When NbRuIrCo (Pmmm) is calculated with optB88-vdW, the volume is 14.1 Å³/atom.

We ran r²SCAN on Pb3Si3Ge2 (Pmm2) (remark: doubtful: two programs disagree under PBEsol) and found that its lattice constant a is 4.130 Å.

When YBO2S (Cmc21) is calculated with AM05, the formation energy is -2.63 eV/atom.

We ran rVV10 on HfZr4Se10 (P-3m1) (+2% uniaxial strain along [11-20]) and found that its calculated band gap is 0.24 eV.

We ran r²SCAN-L on TiHfNiAu (P4mm) and found that its volume is 16.5 Å³/atom.

We ran HSE06 on Cd3ZnO4 (Pm) and found that its calculated band gap is 1.29 eV. In experiments on Cd3ZnO4 (alloy, Fm-3m), the optical gap is 2.8 eV.

When Sr6ZrO8 (Fm-3m) (+3% uniaxial strain along [111]) is calculated with GGA-PBEsol, the volume is 17.3 Å³/atom.

We ran GGA-PBEsol on CsYTe2 (P63/mmc) and found that its mean electron effective mass is 0.44 m_e.